Calculated properties

* α-cristobalite germanium oxide (P41212): r²SCAN average volume per atom 14.7 Å³/atom [observed: GeO2 (P42/mnm): volume 9.26 Å³/atom (diffraction)]
* TiTaRuCo3 (R3m): HSE06 density of states within about 0.4 eV of the Fermi energy 0.856 states/eV per atom
* tetragonal TiTaBi (P4/nmm): GGA-PBEsol C44 73.31 GPa, ω_max(Γ) of the simulation cell 264.0 cm-1, polycrystalline Poisson's ratio ν (Hill average) 0.272, polycrystalline longitudinal sound velocity 4.266 km/s, transverse wave speed cT in a polycrystalline solid 2.386 km/s, Debye characteristic temperature from elastic data 295.0 K
* VSe2H, 2D slab, 2L, parallel orientation, Se eclipsing Se: MACE-MPA-0+D3(BJ) (machine-learned potential) bilayer E_bind per unit area 0.432 J/m^2